Simulation summary

When Zn8S2Se3Te3 (Pmm2, orthorhombic) is calculated with SevenNet-0 (machine-learned potential), the formation energy is -0.4 eV/atom.
We ran vdW-DF-cx on a sheet of Cu2Sb2Se5 (-1% biaxial strain in its plane) and found that its electronic DOS in a window of about ±0.2 eV centered on the Fermi energy is 0.621 states/eV per atom.
We ran PBEsol on HfVO4 (hafnium vanadium oxide) (Pc, monoclinic) and found that its electronic DOS in a window of about ±0.4 eV centered on the Fermi energy is 0.348 states/eV per atom, its spin polarisation near the Fermi level is 97.24 % and its highest spin magnetic moment among all atomic sites is 0.752 μ_B.
We ran PBEsol on In4Ga3AlN8 (indium gallium aluminum nitride) (P3m1, trigonal) (-0.5% isotropic strain within the (11-20) plane) and found that its E_strain is 0.640 meV atom⁻¹ and its ⟨σ∥⟩ (tension positive) is -1.443 GPa.
We ran PBEsol on Mg4CdZnO6 (P2/m) (at 12 GPa) and found that its largest Zn–ligand distance in the first coordination shell is 2.177 angstrom and its ΔV/V0 is -6.328 %.
We ran r2SCANh+D4 on Cu2InGaO4 (copper indium gallium oxide) (C2/m, monoclinic) (under uniaxial strain of +2% in the [001] direction) and found that its calculated minimum direct band gap is 1.847 eV.
When shandite Pb2Ni3S2 is calculated with PBE, the cell volume per atom is 18 Å³ per atom. Measurements on it find a volume of 17.51 Å³/atom (diffraction).
We ran rev-vdW-DF2 on B3N2Sb (P-6m2, hexagonal) and found that its formation energy is 1.5 eV/atom.
When NbCo2NiSi2 (niobium cobalt nickel silicide) (Pmn21, orthorhombic) (lattice fixed to that of VCo2NiSi2) is calculated with PBEsol, the calculated bandgap is 0.0 eV.
When Ba3ZrTi2O9 (barium zirconium titanium oxide) (Pmm2, orthorhombic) (under +3.38% shear between [100] and [010]) is calculated with PET-MAD-S 1.6 (machine-learned potential), the E_strain is 1.926 meV atom⁻¹ and the shear stress σs is 3.491 GPa.
When a sheet of NbWReS6 is calculated with HSE06@PBE (remark: doubtful: the step to a band edge, which was taken from another method's bands, may not hold here), the calculated bandgap is 1.9 eV.
We ran PBEsol on Lu3In2N5 (lutetium indium nitride) (C2/m, monoclinic) and found that its mh* (harmonic average over directions) is 0.593 m0.
When HfTi3Si8 (hafnium titanium silicide) (Amm2, orthorhombic) is calculated with PET-OMAD-S (machine-learned potential), the cell volume per atom is 14 Å³ per atom.
When Cd3ZnSe2Te2 (Cm) (-1% uniaxial strain along [001]) is calculated with HSE06@PBE, the calculated bandgap is 1.2 eV.
We ran PBE on GeHf3O8 (C2, monoclinic) and found that its bulk modulus B0 is 83 GPa.
When the Ag-Zr compound AgZr2 (Cmcm, orthorhombic) is calculated with LDA (remark: doubtful: it includes the strain energy of another functional's geometry), the total energy with respect to the I4/mmm-ordered phase is 101.0 meV atom⁻¹.
When MgCdSn2O6 (magnesium cadmium tin oxide) (Cm, monoclinic) (under uniaxial strain of -2% in the [100] direction) is calculated with PBE, the largest O–ligand distance in the first coordination shell is 2.246 angstrom and the mean ε_trans is 0.639 %.
We ran r2SCAN on an ultrathin sheet of ZrS2 (zirconium disulfide) (under an in-plane biaxial strain of +2%) and found that its lowest zone-center optical phonon frequency (negative if imaginary) is 148.3 cm⁻¹.
When CdY2S4 thiospinel (+3% isotropic strain within the (001) plane) is calculated with LDA, the mh* (harmonic average over directions) is 0.499 m0, the E_strain is 9.770 meV atom⁻¹ and the ⟨σ∥⟩ (tension positive) is 2.185 GPa.
When InBAlAs3 (Cm) is calculated with r2SCAN, the mean bond length between the B site and its 4 nearest neighbours is 2.161 angstrom.
When Ga2PAs (P3m1) (-3% biaxial strain in the (10-10) plane, other dimensions held) is calculated with PET-OMat-S (machine-learned potential), the lowest zone-center optical phonon frequency (negative if imaginary) is 52.00 cm⁻¹.
We ran PBEsol+D3 on In3PAsSb (Imm2, orthorhombic) (+0.75% isotropic strain within the (001) plane) and found that its cell volume per atom is 29 Å³ per atom.
When Sc2InGaN4 (Pmm2) is calculated with LDA, the calculated bandgap is 1.5 eV.
When NiPt7Ge3Si5 (Pm, monoclinic) is calculated with PBEsol, the formation energy is -0.6 eV/atom.
We ran PBEsol on PtPdGeSi (Pm, monoclinic) (+2% biaxial (001) strain at constant perpendicular cell length) and found that its electronic DOS in a window of about ±0.2 eV centered on the Fermi energy is 0.250 states/eV per atom, its E_strain is 13.00 meV atom⁻¹ and its ⟨σ∥⟩ (tension positive) is 6.640 GPa.
When GeSi3O8 (C2/m, monoclinic) is calculated with PBEsol, the εs is 12.
We ran PBE on Fe (iron) (Fm-3m, cubic) and found that its electronic DOS in a window of about ±0.2 eV centered on the Fermi energy is 1.581 states/eV per atom, its avg. Fermi velocity vF is 3.673 10⁵ m/s and its spin polarisation near the Fermi level is 14.55 %.
When Nb2Li16N8O (R-3, rhombohedral) is calculated with PBE, the cell volume per atom is 10 Å³ per atom.
We ran vdW-DF-C09 on TiS2 (P-3m1) and found that its electronic DOS in a window of about ±0.2 eV centered on the Fermi energy is 0.181 states/eV per atom, its avg. Fermi velocity vF is 3.342 10⁵ m/s, its G_Hill is 35.81 GPa, its Hill-averaged Young's modulus is 86.15 GPa, its C11 is 151.7 GPa and its C12 is 31.16 GPa.
We ran MACE-MPA-0 (machine-learned potential) on SnSi3O8 (Pmm2, orthorhombic) and found that its cell volume per atom is 9 Å³ per atom.
When an ultrathin sheet of CrCl3 (chromium(III) chloride) (under an in-plane biaxial strain of -1.5%) is calculated with LDA, the IP is 6.5 eV.
When SnReS4 (tin rhenium sulfide) (P3m1, trigonal) (pressure: 0.5 GPa) is calculated with rev-vdW-DF2, the cell volume per atom is 20 Å³ per atom.